First-principles data

We ran GFN1-xTB (tight binding) on fcc Ru and found that its atomic volume is 14.1 Å³/atom. Experiment gives Ru (P63/mmc) a volume of 13.55 Å³/atom (diffraction). When tetragonal Zn2Rh4HfCd (P4/mmm, No. 123) is calculated with PET-MAD-S 1.6 (machine-learned potential), the atomic volume is 14.8 Å³/atom. When AlB2-type CrB2 is calculated with r²SCAN, the atomic volume is 7.8 Å³/atom. As measured, CrB2 (P6/mmm) has a volume of 7.82 Å³/atom (diffraction). When orthorhombic PbNb5 (Cmmm, No. 65) (under biaxial strain of -0.5% in the (010) plane) is calculated with PBEsol, the atomic volume is 18.3 Å³/atom. We ran r²SCAN on tetragonal Bi3Au4Sb (I4/mmm, No. 139) and found that its atomic volume is 24.9 Å³/atom. We ran PBEsol on orthorhombic Ni2Ru3Mo (Amm2, No. 38) (+1% uniaxial deformation along [100]) and found that its atomic volume is 12.8 Å³/atom. When PbSn3TeSe3 (Amm2) is calculated with PBEsol, the atomic volume is 28.2 Å³/atom. When monoclinic Sn5MgTe6 (C2/m, No. 12) is calculated with r²SCAN, the atomic volume is 31.5 Å³/atom. We ran LDA on monoclinic TaBiBa2O6 and found that its atomic volume is 15.2 Å³/atom. When triclinic C17H22B10 (P-1, No. 2) (under 4 GPa pressure) is calculated with rVV10, the atomic volume is 7.7 Å³/atom. In experiments on C17H22B10 (P-1) at ambient pressure, the volume is 9.63 Å³/atom (293 K, diffraction). When monoclinic NiPd8Fe2 (C2/m, No. 12) is calculated with PBEsol, the atomic volume is 13.8 Å³/atom. When orthorhombic Ti8SiGeC4S2 (Imm2, No. 44) (under 16 GPa pressure) is calculated with PET-MAD-S 1.6 (machine-learned potential), the atomic volume is 11.7 Å³/atom. We ran BEEF-vdW on trigonal ZnNiBa6 (P-31c, No. 163) and found that its atomic volume is 52.0 Å³/atom. When CaGeO3 wollastonite (P-1, No. 2) (under biaxial strain of +0.8% in the (001) plane) is calculated with r²SCAN, the atomic volume is 14.7 Å³/atom. In experiments on unstrained CaGeO3 (P-1), the volume is 14.31 Å³/atom (diffraction). When orthorhombic CO2 (Pbcn, No. 60) (under 4 GPa pressure) is calculated with SevenNet-0+D3(BJ) (machine-learned potential), the atomic volume is 10.7 Å³/atom. Experimentally, CO2 (Pa-3) at ambient pressure has a volume of 14.82 Å³/atom (150 K, diffraction). We ran r²SCAN on trigonal NiSrSO6 (P312, No. 149) (under biaxial strain of -0.5% in the (0001) plane) and found that its atomic volume is 11.4 Å³/atom. When Ti3Ta3Si4 (Amm2) is calculated with r²SCAN, the atomic volume is 15.3 Å³/atom. We ran vdW-DF-cx on hexagonal CrSe (P6_3/mmc, No. 194) and found that its atomic volume is 18.6 Å³/atom. When CrSe (P63/mmc) is measured, the volume is 17.97 Å³/atom (diffraction). When cubic YC (F-43m, No. 216) is calculated with SOGGA11, the atomic volume is 20.1 Å³/atom. When cubic RhRuTiB (F-43m, No. 216) is calculated with HSE06, the atomic volume is 11.9 Å³/atom. We ran optB88-vdW on rhombohedral InAuSTe (R3m, No. 160) and found that its atomic volume is 30.4 Å³/atom. We ran r2SCAN+rVV10 on trigonal AlGa3Se3S (P3m1, No. 156) and found that its atomic volume is 23.8 Å³/atom. When monoclinic In2Rb2As2O (C2/m, No. 12) is calculated with LAK, the atomic volume is 28.6 Å³/atom. When cubic Ir4Fe11Mn (Pm-3m, No. 221) (under biaxial strain of +0.8% in the (001) plane) is calculated with PBEsol, the atomic volume is 12.3 Å³/atom.